Formula, Symmetry, Case, Method, Remark, Result, lab value
Ba2TiMoO6, Fm-3m, -, r2SCAN meta-GGA, -, average DOS within approximately ±0.2 eV of the Fermi level 0.355 states/eV per atom, -
Cs2Sn2Br3I3, Pmmm, -, PET-OMat-S (machine-learned potential), -, heat of formation -1.2 eV per atom, -
Si2CGe, P-4m2, +1% (001) biaxial strain, DFT (PBE), -, a-axis length 3.485 Å; lattice parameter c 5.091 Å; density 3.781 g/cm3; ⟨d_NN⟩ 2.089 Å; shortest C–neighbor distance in the first coordination shell 2.010 Å; longest C bond length in the first coordination shell 2.010 Å, -
AgPtMnGe, F-43m, fixed MnCoAgGe cell, AM05, -, magnetic moment per atom 1.0 μB per atom, -
AlInO3, C2/m, uniaxial strain ∥ [001]: +3%, DFT (PBEsol), -, longest Al bond length in the first coordination shell 1.816 Å; mean transverse normal strain -0.903 %, -
Zn7CdS8, P3m1, sheared by +5.4% between the [0001] and [1-100] axes, PET-OMAD-S+D3(BJ) (machine-learned potential), -, elastic strain energy 4.432 meV atom⁻¹; σ_shear 1.344 GPa, -
NiAs-type PtSb, P6_3/mmc, -2% (0001) biaxial strain, r2SCAN meta-GGA, doubtful, elastic strain energy 9.868 meV atom⁻¹, -
TiHfSr2O6, P4/mmm, -1.5% (100) biaxial strain, DFT (PBEsol), -, directional harmonic mean hole mass ⟨1/m_h*⟩⁻¹ 1.204 m0; elastic strain energy 6.961 meV atom⁻¹; mean in-plane stress σ_∥ (positive = tensile) -5.706 GPa, -
spinel zinc indate, Fd-3m, -, DFT-LDA, -, heat of formation -1.8 eV per atom, -
VNbSiN, R3m, -, WC, -, average DOS within approximately ±0.2 eV of the Fermi level 0.945 states/eV per atom; mean magnitude of the group velocity on the Fermi surface 2.982 10⁵ m/s, -
cubic strontium fluoride, -, +1.2% (110) biaxial strain, DFT (PBEsol), without LO-TO splitting, ω_max(Γ) 285 cm-1, "unstrained SrF2 (fluorite, Fm-3m): highest zone-centre phonon 383 cm⁻¹ (300 K)"
PtZrS4, C2/m, uniaxial strain ∥ [001]: +0.8%, PET-OMAD-S+D3(BJ) (machine-learned potential), without LO-TO splitting, ω_max(Γ) 354 cm-1, -
Ag3In3Bi2, Pm, at 1.5 GPa, DFT (PBEsol), -, a-axis length 5.584 Å; b-axis lattice constant 4.587 Å; lattice parameter c 7.319 Å; density 9.753 g/cm3; ⟨d_NN⟩ 2.867 Å, -
SnBa, Cmcm, -, TPSS, doubtful, mean magnitude of the group velocity on the Fermi surface 3.100 10⁵ m/s, -
Nb2ZrHfO8, P2/m, -, DFT (PBE), -, a-axis length 6.179 Å; b-axis lattice constant 3.568 Å; lattice parameter c 6.194 Å; density 7.523 g/cm3; ⟨d_NN⟩ 2.173 Å; conventional unit cell angle β 109.4 deg, -
delta-Ni3Nb, -, +2.4% (010) biaxial strain, r2SCAN meta-GGA, -, longest Ni bond length in the first coordination shell 2.729 Å; relative change in the (010) interplanar spacing -1.648 %, -
BST50, Amm2, -, r2SCAN meta-GGA, -, conduction-band effective mass 0.70 m0, -
PdFe3Li3O8, R-3m, +1.6% (0001) biaxial strain, AM05+U, -, magnetic moment per atom 1.0 μB per atom, -
Cu2InGaO4, P2/m, -, PW91, -, volume per atom 13 Å^3/atom, -
Ta2Se5, Cmmm, -, DFT (PBEsol), -, average DOS within approximately ±0.2 eV of the Fermi level 0.582 states/eV per atom, -
Zn3SeTe2, P3m1, -, r2SCAN meta-GGA, -, calculated band-gap energy 1.0 eV, -
cubic BZO, -, relaxed from P4mm, DFT (PBE), -, calculated band-gap energy 3.2 eV, "band gap 4.8 eV (cubic perovskite, powder, UV-visible spectroscopy)"
Ni2MgGe2O8, P-3c1, -, PBE+U, -, volume per atom 13 Å^3/atom, -
TaNaSeS, P-6m2, -, DFT-LDA, -, volume per atom 18 Å^3/atom, -